DFT results

beta-Mo₂Bi₂O₉ by RPBE (remark: without LO-TO splitting) → highest-frequency Γ mode without LO–TO splitting 915 cm-1
sulvanite NbCu₃Se₄ in #215 by vdW-DF3-opt2 → a 5.624 Å; vs experiment: a = 5.654 Å (powder)
LuCd4O(BO3)3 in Cm by r2SCAN+D4 → formation energy per atom -2.27 eV atom⁻¹
BaSn5 in P6/mmm by vdW-DF-cx → a 5.368 Å, unit-cell parameter c 7.015 Å; vs experiment: a = 5.368, c = 7.097 Å (hexagonal, AlB2-derived variant, 300 K, powder x-ray diffraction with Si internal standard)
CoGa3 in P42/mnm by revPBE+D3 → a 6.184 Å, unit-cell parameter c 6.328 Å; vs experiment: a = 6.242, c = 6.441 Å (powder X-ray diffraction with Si internal standard)
Sr₂Si₅N₈ in #31 by vdW-DF-cx → calculated min. direct gap 3.27 eV; vs experiment: optical gap 4.4 eV (approximate, reflection spectrum)
barium aluminum selenide BaAl₄Se₇ in #7 by r2SCAN+D4 → formation energy per atom -1.29 eV atom⁻¹
rubidium lead bromide RbPb₂Br₅ in #140 by revTPSS → formation energy per atom -1.20 eV atom⁻¹
FePb₄Sb₆S₁₄ in #14 by HSE → average volume per atom 25.1 A^3/atom; vs experiment: volume 24.14 Å³/atom (diffraction)
paraelectric CsH₂PO₄ by r2SCAN+D3 → average volume per atom 14.1 A^3/atom; vs experiment: volume 14.67 Å³/atom (diffraction)
B20 OsSi by r2SCAN0 → average volume per atom 13.2 A^3/atom; vs experiment: volume 13.22 Å³/atom (diffraction)
rock-salt EuO by BEEF-vdW → isotropic shear modulus 59.1 GPa, E (polycrystalline average) 146 GPa, orientation-averaged Poisson's ratio 0.231, elastic tensor component C11 183 GPa, elastic tensor component C12 44.0 GPa, elastic tensor component C13 44.0 GPa; vs experiment: C11 192 GPa (78 K), C12 42.5 GPa (78 K)
Cu3SbSe4 in I-42m by vdW-DF2 → isotropic shear modulus 15.6 GPa, E (polycrystalline average) 42.0 GPa, orientation-averaged Poisson's ratio 0.348, elastic tensor component C11 60.3 GPa, elastic tensor component C12 39.2 GPa, elastic tensor component C13 38.9 GPa; vs experiment: shear modulus 19 GPa (298 K), Young's modulus 53 GPa (298 K), Poisson's ratio 0.3 (polycrystal, 96.6% dense, 295 K, from measured sound velocities)
Cr₂CdS₄ thiospinel by r2SCAN+D3 (remark: D3 may have made this false) → Cr spin magnetic moment m_s 2.79 μB; vs experiment: ordered moment 3 μB (normal cubic spinel, single crystal, for Cr, 2 K, SQUID magnetometry)
sodium indium oxide NaInO₂ in #166, on the r2SCAN structure by evGW0 → calculated min. direct gap 4.51 eV; vs experiment: band gap 3.9 eV (powder)
Pb5S2I6 in C2/m by LDA → a 14.015 Å, lattice parameter b 4.358 Å, unit-cell parameter c 14.299 Å, β 97.96 °; vs experiment: a = 14.338, b = 4.437, c = 14.552 Å (single crystal, single-crystal X-ray diffraction, on the paper's own axes)
AgAsSe₂ in #166, on the r2SCAN structure by HLE17 → calculated min. direct gap 1.12 eV; vs experiment: AgAsSe2 (rocksalt (B1), Fm-3m): band gap 0.9 eV
SrB₄O₇ in #31 by GGA-PBEsol → formation energy per atom -2.72 eV atom⁻¹; vs experiment: formation enthalpy -3332.6 kJ/mol (orthorhombic, 298 K)
gamma-CuBr by vdW-DF3-opt2 (remark: without LO-TO splitting) → highest-frequency Γ mode without LO–TO splitting 133 cm-1; vs experiment: highest zone-centre phonon 135 cm⁻¹ (77 K, inelastic neutron scattering)
MgLiPO₄ in #62 by GGA-PBEsol → average volume per atom 10.0 A^3/atom; vs experiment: volume 10.05 Å³/atom (diffraction)
lanthanum cobalt germanide LaCoGe₃ in #107 by r2SCAN+D4 → total magnetic moment per atom 0.00 Bohr magnetons per atom
calcite CaCO₃ by HSE06+D3 → calculated min. direct gap 7.38 eV
V5Si3 in I4/mcm by r2SCAN-L → V spin magnetic moment m_s 0.00 μB
m-VLaO₄ by GGA-PBEsol → average volume per atom 13.6 A^3/atom; vs experiment: volume 13.91 Å³/atom (diffraction)